Si4C3Ge (Cm) ([001] axis strained uniaxially by -2%) was studied in DFT-PBEsol, where its longest distance from Si to its first shell of neighbours equals 1.994 Å and its mean transverse strain equals 0.496 %.
ordered Hf0.6Zr0.4N (R-3m) was studied in SevenNet-0 (machine-learned potential), where its shear modulus (Hill average) equals 95.32 GPa, its Young's modulus (Hill average) equals 256.0 GPa, its elastic constant C11 equals 393.2 GPa, its elastic constant C12 equals 200.6 GPa, its elastic constant C13 equals 223.2 GPa and its elastic constant C33 equals 362.7 GPa.
Within CHGNet 0.3.0 (machine-learned potential), Pt5NiSi3 (Amm2) (-3% isotropic strain within the (001) plane) (remark: doubtful: it relaxed to a cell whose proportions differ from the given one's by over 8%) is found to have an energy relative to the unstrained cell of 8.086 meV/atom and a mean in-plane stress, positive in tension of 0.326 GPa.
Within DFT-r2SCAN, B2 RuAl (Pm-3m) is found to have a density of states within about 0.2 eV of the Fermi level of 0.760 states/eV per atom, a mean Fermi velocity of 5.824 10⁵ m/s, a shear modulus (Hill average) of 118.6 GPa, a Young's modulus (Hill average) of 302.4 GPa, an elastic constant C11 of 351.8 GPa and an elastic constant C12 of 160.1 GPa. Experimentally, it has a shear modulus of 106 GPa (polycrystal, experimental column of Table 8) and a Young's modulus of 267 GPa (B2).
Within DFT-PBE, AuPb2Ge2 (Aea2) is found to have a calculated band gap of 0.00 eV.
GaAlInP3 (P3m1) was studied in DFT-PBEsol, where its hole mass (harmonic mean over directions) equals 0.248 m_e, its shear modulus (Hill average) equals 41.48 GPa, its Young's modulus (Hill average) equals 105.7 GPa, its elastic constant C11 equals 140.3 GPa and its elastic constant C12 equals 49.70 GPa.
Within DFT-PBEsol, ScPb2NbO6 (Amm2) is found to have a hole mass (harmonic mean over directions) of 0.619 m_e.
Within DFT-PBE, GST124 (R3m) (remark: doubtful: it includes the strain energy of another functional's geometry) is found to have an energy of formation of -0.10 eV per atom. Measurements on GeSb2Te4 (layered tetradymite-like, R-3m) find a formation enthalpy of -79.14 kJ/mol (298 K, silver-saturated, extrapolated from 455-505 K, EMF of galvanic cells).
BaSbCl (Cc) ([010] axis strained uniaxially by +1.5%) was studied in DFT-PBE (remark: doubtful), where its lattice constant a equals 9.694 Å, its lattice constant b equals 5.376 Å, its lattice constant c equals 9.846 Å, its mean distance to the nearest neighbour equals 2.955 Å, its shortest distance from Ba to its first shell of neighbours equals 3.274 Å and its longest distance from Ba to its first shell of neighbours equals 4.237 Å.
Cu2InAlO4 (P-6m2) (uniaxial ε_[0001] = +2%, ε_⊥ = 0) was studied in DFT-PBEsol, where its mean distance to the nearest neighbour equals 1.920 Å, its shortest distance from Cu to its first shell of neighbours equals 1.864 Å and its longest distance from Cu to its first shell of neighbours equals 1.875 Å.
cubic zinc sulfide (-2.4% isotropic strain within the (001) plane) was studied in DFT-PBE, where its static permittivity equals 9.1. In the lab, unstrained ZnS (F-43m) shows a static permittivity of 8.9 (300 K, oscillator fit to infrared reflectivity).
Within MACE-MPA-0 (machine-learned potential), Zn3CdSnSiO8 (R3m) (remark: without LO-TO splitting) is found to have a top optical phonon of 722 cm⁻¹.
Within DFT-r2SCAN, baddeleyite-type TiO2 (P21/c) is found to have a density of 4.556 g/cm³, a mean distance to the nearest neighbour of 1.919 Å, a lattice constant a of 4.810 Å, a lattice constant b of 4.877 Å, a lattice constant c of 5.037 Å and a β of the conventional cell of 99.85 °. In experiments on it, the density is 4.72 g/cm³ (akaogiite).
magnesium oxide (F-43m) was studied in GW (G0W0 from PBE), where its calculated band gap equals 6.00 eV. When MgO (rocksalt, Fm-3m) is measured, the band gap is 7.5 eV (direct).
InGa5N6 (Cm) (-1.5% isotropic strain within the (001) plane) was studied in HSE06@PBE, where its calculated band gap equals 2.54 eV.
Within DFT-r2SCAN, ZnCdAl4O8 (F-43m) is found to have a volume of 10.0 Å³ per atom.
Within rVV10, Na2PtH6 (Fm-3m) (+2% isotropic strain within the (001) plane) is found to have a volume of 10.9 Å³ per atom.
Within DFT (LDA), SnAs2O7 (P21/c) is found to have a density of 4.944 g/cm³, a mean distance to the nearest neighbour of 1.764 Å, a lattice constant a of 6.279 Å, a lattice constant b of 9.002 Å, a lattice constant c of 9.108 Å and a β of the conventional cell of 96.79 °.
h-BN (P63/mmc) (+1% biaxial strain in the (0001) plane) was studied in GFN1-xTB (tight binding), where its energy relative to the unstrained cell equals 6.026 meV/atom and its mean in-plane stress, positive in tension equals 10.27 GPa.
Within WC, C54 titanium disilicide (+0.75% isotropic strain within the (001) plane) is found to have a volume of 14.1 Å³ per atom. When unstrained TiSi2 (Fddd) is measured, the volume is 14.14 Å³/atom (diffraction).
Within DFT-PBE, ordered MgS0.875Se0.125 (P3m1) ([0001] axis strained uniaxially by +0.5%) is found to have a mean electron mass of 0.25 electron masses.
Mg2ScPO2 (I4/mmm) (at 16 gigapascals) was studied in SevenNet-0 (machine-learned potential), where its volume equals 12.5 Å³ per atom.
Within revPBE, ScAlN2 (R-3m) is found to have an energy of formation of -1.54 eV per atom.
Within PET-OMAD-S (machine-learned potential), ordered HgSe0.25Te0.75 (P3m1) is found to have a shear modulus (Hill average) of 12.08 GPa, a Young's modulus (Hill average) of 33.08 GPa, an elastic constant C11 of 59.74 GPa, an elastic constant C12 of 40.03 GPa, an elastic constant C13 of 25.75 GPa and an elastic constant C33 of 75.90 GPa.